Q: What does r²SCAN50 give for cubic NbCoSi [No. 216]?
A: The calculated band gap is 3.58 eV.

Task: estimate the r²SCAN result for reidite (ZrSiO4) (+1.6% (001) biaxial strain) (remark: without LO-TO splitting).
Answer: highest zone-center phonon frequency 860 cm-1
When unstrained ZrSiO4 (I41/a) is measured, the highest zone-centre phonon is 887 cm⁻¹ (298 K, Raman).

Q: What does OFR2 give for tetragonal VCuAl [No. 129]?
A: The volume is 13.1 Å³/atom.

Q: What does GGA-PBEsol give for rhombohedral LaTlSe2 [No. 166]?
A: The formation energy is -1.39 eV/atom.